Computed values

compound & symmetry & case & experimental value & functional & remark & result \\
\hline
Hf2TiMnAl3 & P6mm & - & - & DFT (LDA) & - & density of states within about 0.4 eV of the Fermi level 0.822 states/eV per atom; spin polarisation near the Fermi level 12.70 %; largest spin moment on one atom 1.910 μB \\
CaMg3 & Fm-3m & - & - & PET-OMAD-S (machine-learned potential) & without LO-TO splitting & top optical phonon 229 cm-1 \\
GeSi$_{5}$ & P3m1 & at a pressure of 1.5 GPa & - & DFT-PBEsol & - & lowest optical phonon at the zone centre (negative if imaginary) 82.41 cm⁻¹; mean lattice thermal conductivity at 300 K 59.99 W/(m K); lattice thermal conductivity across the c axis at 300 K 66.53 W/(m K); mean lattice thermal conductivity at 300 K with a single isotope of each element 66.51 W/(m K) \\
W2Ta & Cmmm & - & - & DFT-PBEsol & - & density of states within about 0.2 eV of the Fermi level 0.424 states/eV per atom \\
niobium aluminum carbide Nb$_{2}$AlC & R3m & - & - & DFT-PBEsol & - & lowest optical phonon at the zone centre (negative if imaginary) 177.2 cm⁻¹ \\
ordered In$_{0.6}$Al$_{0.4}$As$_{0.4}$P$_{0.6}$ & Imm2 & - & - & vdW-DF3-opt1 & - & calculated band gap 0.67 eV \\
ordered AuIn$_{0.5}$Al$_{0.5}$SSe & C2 & - & - & PBEsol+D3 & doubtful: it includes the strain energy of another functional's geometry & energy of formation -0.38 eV/atom \\
lanthanum aluminum oxide La$_{3}$AlO & Pm-3m & sheared by +1.12% between the [110] and [001] axes & - & LDA+SOC & - & density of states within about 0.2 eV of the Fermi level 0.642 states/eV per atom \\
AlOCl & Pmmn & - & volume 16.71 Å³/atom (diffraction) & rVV10 & - & volume 15.1 Å³/atom \\
9R-BaRuO$_{3}$ & R-3m & ε_[11-20] = -3.6%, uniaxial & - & PET-OMat-S (machine-learned potential) & - & energy relative to the unstrained cell 7.769 meV/atom; uniaxial stress, positive in tension -5.057 GPa \\
In2GaP2Sb & I-4m2 & at 1 GPa & - & DFT-r2SCAN & - & calculated smallest direct gap 0.485 eV \\
ordered MgZn$_{0.75}$Hg$_{0.25}$As & P1 & - & - & DFT-PBEsol & - & volume 20.6 Å³/atom \\
In4AlAs2P3 & Imm2 & - & - & DFT-r2SCAN & - & density 4.722 g/cm³; mean distance to the nearest neighbour 2.534 Å; lattice constant a 4.168 Å; lattice constant b 4.179 Å; lattice constant c 29.44 Å; mean distance from the P site to its 4 nearest neighbours 2.537 Å \\
Sc$_{2}$RuCo$_{3}$ intermetallic & R-3m & - & - & DFT-PBEsol & without LO-TO splitting & top optical phonon 325 cm-1 \\
Si$_{2}$CSn & Fmm2 & (010) in-plane biaxial strain of +1.5% & - & SCAN & - & calculated band gap 0.00 eV \\
tantalum manganese telluride TaMnTe$_{4}$ & P2/m & - & - & N12 & doubtful: it includes the strain energy of another functional's geometry & energy of formation -0.16 eV/atom \\
TaSTe & F-43m & - & - & PET-OMAD-S (machine-learned potential) & without LO-TO splitting & top optical phonon 393 cm-1 \\
Mg3BN3 & P63/mmc & -3% biaxial strain in the (0001) plane & unstrained Mg3BN3 (P63/mmc): volume 12.46 Å³/atom (diffraction) & DFT-PBEsol & - & volume 11.8 Å³/atom \\
BaHSI & P6$_{3}$mc & - & - & DFT-r2SCAN & - & volume 34.1 Å³/atom \\
titanium silicide Ti$_{3}$Si$_{5}$ & P-62m & lattice parameters set to Sc$_{3}$Si$_{5}$ values & - & PBEsol+DMFT & - & calculated band gap 0.00 eV \\
SrMgSbH & P3m1 & - & - & MACE-MPA-0 (machine-learned potential) & - & lowest optical phonon at the zone centre (negative if imaginary) 83.89 cm⁻¹ \\
ordered Hf$_{0.5}$Zr$_{0.5}$Cu$_{2}$ & F-43m & - & - & DFT-PBEsol & - & lowest optical phonon at the zone centre (negative if imaginary) 81.92 cm⁻¹ \\
GaSc$_{2}$BP$_{4}$ & Pm & - & - & PET-OMat-S (machine-learned potential) & - & lowest optical phonon at the zone centre (negative if imaginary) 60.13 cm⁻¹ \\
Al2GeSe & I-42d & - & - & DFT-r2SCAN & - & lattice constant a 5.723 Å; lattice constant c 11.58 Å; density 3.600 g/cm³; mean distance to the nearest neighbour 2.459 Å; shortest distance from Se to its first shell of neighbours 2.550 Å; longest distance from Se to its first shell of neighbours 2.550 Å \\
Ga$_{2}$Al$_{2}$N$_{3}$P & Cmm2 & - & - & PBEsol on HSE06 bands + SOC & - & electron mobility at 300 K (mean over directions) 872.0 cm²/(V s); hole mobility at 300 K (mean over directions) 115.8 cm²/(V s) \\
LaAuPdIn intermetallic & R3m & - & - & mBEEF & doubtful: it includes the strain energy of another functional's geometry & energy of formation -0.84 eV/atom \\
Rh$_{2}$CuIn$_{3}$ intermetallic & Cmmm & - & - & DFT-r2SCAN & - & volume 16.5 Å³/atom \\
Hf$_{8}$In intermetallic & I4/mmm & - & - & r2SCAN-L & - & density of states within about 0.4 eV of the Fermi level 1.010 states/eV per atom \\
CoAuIn$_{3}$ intermetallic & P3m1 & at a pressure of 9 GPa & - & DFT-r2SCAN & - & phonon-limited resistivity at 300 K 8.2 μΩ cm \\
lanthanum gallium oxide La$_{7}$GaO$_{12}$ & P1 & - & - & DFT-r2SCAN & - & volume 16.1 Å³/atom \\
Sn2Ge7Si3 & P3m1 & +4.5% shear strain between [1-100] and [11-20] & - & SG4 & without LO-TO splitting & top optical phonon 445 cm-1 \\
CaMgAgY intermetallic & F-43m & - & - & PET-OMat-S (machine-learned potential) & - & volume 26.4 Å³/atom \\